{"compound": "hexagonal HfB2", "system": "-1.5% [11-20] uniaxial strain", "method": "r2SCAN", "remark": "without LO-TO splitting", "highest Γ-point phonon frequency [1/cm]": 861}
{"compound": "AuPd2", "space_group": "Fm-3m", "method": "PBEsol+DMFT", "max. long-lived d moment (PM state) [μ_B]": 0.110, "highest instantaneous on-site magnetic moment of the d electrons [μ_B]": 0.692, "quasiparticle mass renormalisation": 1.170}
{"compound": "Y2CuAu", "space_group": "Fm-3m", "method": "HSE06", "remark": "doubtful: it includes the strain energy of another functional's geometry", "formation energy from the elements [eV per atom]": -0.59}
{"compound": "CaLa2TiO6", "space_group": "R-3", "method": "HSE06", "theoretical minimum direct energy gap [eV]": 5.077}
{"compound": "NbH", "space_group": "Cccm", "method": "r2SCAN", "D_calc [g/cm³]": 7.514, "mean nearest-neighbour (NN) spacing [angstrom]": 1.931, "lattice parameter along the a axis [angstrom]": 3.501, "b-axis lattice constant [angstrom]": 4.823, "unit cell dimension c [angstrom]": 4.916, "mean distance d_avg of the 4 nearest atoms from the Nb site [angstrom]": 1.931, "lab value": "NbH (phase not stated): density = 7.6 g/cm³"}
{"compound": "Mo4GaGe", "space_group": "P4/mmm", "method": "PBEsol", "bulk modulus [GPa]": 224}
{"compound": "PdSi2", "space_group": "Fm-3m", "system": "lattice parameters set to NiSi2 values", "method": "PET-OMat-S (machine-learned potential)", "lowest optical phonon frequency at Γ (imaginary shown as negative) [1/cm]": 355.1}
{"compound": "Mg3Zn2O5", "space_group": "Immm", "system": "pressure: 4 GPa", "method": "rigid-ion Morse (force field)", "atomic volume [Å³ per atom]": 9.1}
{"compound": "YScRhNi", "space_group": "F-43m", "method": "SevenNet-l3i5 (machine-learned potential)", "bulk modulus [GPa]": 111}
{"compound": "CrZnAl2", "space_group": "I-4m2", "system": "lattice parameters set to WZnAl2 values", "method": "HISS", "mean density of states in a window of roughly ±0.2 eV centred on EF [states/eV per atom]": 0.309, "spin polarisation in the vicinity of the Fermi level [%]": -16.01, "largest single-site spin moment (m_max) [μ_B]": 3.444}
{"compound": "InSn", "space_group": "Pm-3m", "method": "MACE-MPA-0 (machine-learned potential)", "atomic volume [Å³ per atom]": 27.3}
{"compound": "RbTlO2", "space_group": "R3m", "method": "PBEsol", "theoretical E_gap [eV]": 0.97}
{"compound": "Mo2Ge", "space_group": "P-3m1", "method": "HSE03", "mean density of states in a window of roughly ±0.2 eV centred on EF [states/eV per atom]": 0.660, "⟨vF⟩ [10⁵ m/s]": 5.957}
{"compound": "LaPO4", "space_group": "I41/a", "method": "HSE06", "lowest optical phonon frequency at Γ (imaginary shown as negative) [1/cm]": 102.0}
{"compound": "BeZnGe2N4", "space_group": "I-4", "system": "pressure: 1.5 GPa", "method": "BEEF-vdW", "atomic volume [Å³ per atom]": 10.5}
{"compound": "Mg2SiO4", "space_group": "Cmc21", "system": "-1.2% biaxial strain in the (001) plane", "method": "PBEsol", "atomic volume [Å³ per atom]": 8.6, "lab value": "unstrained Mg2SiO4 (Pnma): volume = 10.36 Å³/atom (295 K, diffraction)"}
{"compound": "AlIn3S2Se4", "space_group": "Cm", "method": "PBEsol", "average electron effective mass [m0]": 0.23}
{"compound": "CsKBe2Br6", "space_group": "Cm", "system": "-1.5% biaxial strain in the (100) plane", "method": "HSE06+BSE", "ground-state direct-exciton binding energy [eV]": 0.688, "excitation energy of the lowest-lying bright excitonic state [eV]": 5.077, "RI at 589 nm (incl. excitons)": 1.871}
{"compound": "Hg3Zn5S5Se3", "space_group": "P3m1", "system": "-2.4% biaxial strain parallel to (0001)", "method": "PET-OMAD-S (machine-learned potential)", "remark": "without LO-TO splitting", "highest Γ-point phonon frequency [1/cm]": 329}
{"compound": "GeSiO4", "space_group": "I41md", "system": "+2% uniaxial strain along [110]", "method": "PBE0", "theoretical minimum direct energy gap [eV]": 5.958}
{"compound": "LaYTl2S4", "space_group": "P2/m", "system": "+0.8% biaxial strain parallel to (001)", "method": "PBEsol", "lowest optical phonon frequency at Γ (imaginary shown as negative) [1/cm]": 34.20, "direction-averaged optical dielectric constant": 7.404, "long-wavelength refractive index n∞ averaged over polarisation directions": 2.721}
{"compound": "BaPt2Au4", "space_group": "I4/mmm", "method": "MACE-MPA-0 (machine-learned potential)", "atomic volume [Å³ per atom]": 20.6}
{"compound": "CaO2", "space_group": "Immm", "system": "at 2.5 GPa", "method": "r2SCAN", "remark": "without LO-TO splitting", "highest Γ-point phonon frequency [1/cm]": 914}
{"compound": "ScNb2Si", "space_group": "P4/mmm", "method": "HISS", "atomic volume [Å³ per atom]": 17.3}